Computed values

Compound & Space group & Case & Theory & Mean atomic volume [Å³ per atom] & observed \\
\hline
ZrTaIrZn & #99 & - & PBEsol & 16.9 & - \\
H₄Pb₂CuO₄Cl₂ & #99 & (001) plane strained biaxially by +1% & CHGNet 0.3.0 (machine-learned potential) & 15.4 & unstrained H4Pb2CuO4Cl2 (P4mm): volume 14.63 Å³/atom (diffraction) \\
HfNb & #221 & - & PBE & 19.9 & - \\
ScHO₂ & #194 & - & MACE-MPA-0+D3(BJ) (machine-learned potential) & 10.0 & - \\
ordered Sr₀.₅Ca₀.₅NbO₃ & #225 & - & MACE-MPA-0 (machine-learned potential) & 13.4 & - \\
In2AlBP4 & Cm & - & r²SCAN & 20.5 & - \\
ZnO & #216 & - & PBEsol & 11.8 & ZnO (P63mc): volume 11.80 Å³/atom (diffraction) \\
BPO₄ & #152 & under 15 GPa & PBE & 8.7 & BPO4 (P3121) at ambient pressure: volume 9.48 Å³/atom (diffraction) \\